DFT results

Compound  Symmetry  Case  Method  Volume [A^3/atom]  observed
AsInTeZn  R3m  -  HISS  28.2  -
IrSi2  P-62m  -  SG4  13.5  -
GeSSe  Cc  -  r2SCAN meta-GGA  26.3  -
F₆InThTl  P6̄  -  r2SCAN meta-GGA  17.4  -
BaGa₄  I4/mmm  -  vdW-DF  25.5  volume 22.48 Å³/atom (diffraction)
chalcopyrite zinc silicon diarsenide  I4̄2d  -  WC  21.8  -
AlSbSe₃  R3m  -  rVV10  25.0  -
CaIrSn  P4/nmm  at 6 GPa  PET-OMAD-S (machine-learned potential)  20.8  -
YAg2In  I4/mmm  -  r2SCAN meta-GGA  21.0  YAg2In (Fm-3m): volume 20.66 Å³/atom (diffraction)
ThCr2Si2-type Co₂Si₂Sr  I4/mmm  -  r2SCAN meta-GGA  16.6  -
ordered Zn₀.₂₅Hg₀.₇₅S₀.₇₅Te₀.₂₅  Pmn2₁  -  Stillinger-Weber (force field)  25.7  -
GePdSi  I4mm  -  PET-OMat-S (machine-learned potential)  16.2  -
B4 magnesium selenide  -  -  PBEsol+D3  25.9  -
indium(II) selenide  C2/m  -1.5% (100) biaxial strain  HSE06+D3  27.5  -
Ti3Ni2Ag3  P-62m  -  r²SCAN+rVV10  15.1  -
trinickel silicide  Pm3̄m  -  OFR2  10.4  -